[PBEsol] Pd2Au3In2(001) in C2/m, thickness t = 13.2 Å: work function = 4.78 eV
[r2SCAN] NaTi5Se8 in C2/m, neutral titanium vacancy (V(Ti)) (site 3 of 3), 28-atom host supercell, chemical potentials taken from the elemental phases: E_f = 2.31 eV
[PBEsol] TaNbW2Mo4 in P2/m: transverse elastic wave velocity in the polycrystal = 2.982 km s⁻¹, elastic-constant Debye temperature TD = 394.8 K
[r2SCAN] Co8Ni3 in C2/m: mean interatomic distance between nickel and its 12 nearest neighbouring atoms = 2.471 Å
[mTASK] MgCdZnTe3 in Imm2, (010) surface, 6.7 Å film: VBM depth below vacuum = 5.50 eV
[r2SCAN] Mn2CoGa in F-43m, nickel on the gallium site (Ni(Ga)), sublattice concentration 1/8: electronic density of states near the Fermi level (within about 0.4 eV) = 0.559 states/eV per atom, spin polarization ratio near the Fermi energy = -24.06 %, net spin magnetisation per cell = 66.61 Bohr magnetons, maximum local spin moment = 3.679 Bohr magnetons
[r2SCAN] TiAl3-type VPt3, antimony on the vanadium site (Sb(V)), sublattice concentration 1/8 (remark: doubtful): substitution energy E_sub = 1.67 eV
[PBEsol] BaMgAu2 in R-3m: formation energy per atom = -0.64 eV/atom
[r2SCAN] Sr2MgSn in Fm-3m: lattice constant a = 8.128 Å, ρ = 3.937 g/cm3, ⟨dNN⟩ = 3.519 Å, minimum interatomic distance = 3.519 Å
[PBEsol] Co2PtPd in P4/nmm: transverse elastic wave velocity in the polycrystal = 2.872 km s⁻¹, elastic-constant Debye temperature TD = 408.1 K
[r2SCAN] YSc3Al2N6 in Cm, oxygen on the nitrogen site (O(N)) (next to 1 Al and 5 Sc), 16.7% O substitution: lattice constant a = 16.16 Å, b-axis lattice constant = 3.085 Å, cell parameter along the c axis = 5.537 Å, average distance from the dopant site to its 6 nearest neighbors = 2.269 Å, change in average atomic volume = -0.042 %
[PBEsol] Cs2MoOCl5 in I4mm: K0 = 11 GPa
[SevenNet-l3i5 (machine-learned potential)] pyrite-type SiN2, boron on the nitrogen site (B(N)), sublattice concentration 1/16: substitution energy E_sub = 2.17 eV
[PBEsol] RhCu2 in P-3m1, Ag substituting for Rh, 1 in 9: substitution energy E_sub = 0.46 eV
[HISS] HgP2(001) in P43212, thickness t = 9.8 Å: theoretical band gap = 2.12 eV
[PBEsol] YScAlInN4 in P2/m: K0 = 198 GPa
[mTASK] GaS in Pnnm: theoretical direct band gap = 3.130 eV [lab value: GaS (P63/mmc): smallest direct gap = 2.92 eV (modulated reflectance at room temperature)]
[r2SCAN+SOC] Ag2SbS3 in Imm2 (remark: doubtful: the cell's symmetry or starting geometry may have kept it from a lower structure): theoretical band gap = 0.00 eV
[PBEsol] Mg12RhIn3 in P4/mmm, gallium on the indium site (Ga(In)) (site 2 of 2), sublattice concentration 1/6: electronic density of states near the Fermi level (within about 0.4 eV) = 0.435 states/eV per atom
[PBEsol] Ru3Ir2 in P-6m2, gold on the iridium site (Au(Ir)) (site 1 of 2), 25% Au substitution: electronic density of states near the Fermi level (within about 0.4 eV) = 0.936 states/eV per atom
[vdW-DF2] Cd3Hg2Te5 in Cm, arsenic on the tellurium site (As(Te)) (next to 4 Cd), sublattice concentration 1/15 (remark: doubtful: it includes the strain energy of another functional's geometry): substitution energy E_sub = 1.29 eV
[r2SCAN+SOC] Sc4ZrPd5 in P4/mmm: electronic density of states near the Fermi level (within about 0.4 eV) = 0.733 states/eV per atom
[r2SCAN] Yb3Pt4 in R-3, neutral platinum vacancy (V(Pt)) (site 1 of 3), 28-atom supercell (remark: doubtful: the average over energy may be far from the value at the Fermi level itself, and can even change the other way): electronic density of states near the Fermi level (within about 0.4 eV) = 6.791 states/eV per atom
[HSE06] Rb2P2MnS6 in P21/c: cell volume per atom = 27.3 Å³/atom [lab value: volume = 25.81 Å³/atom (293 K, diffraction)]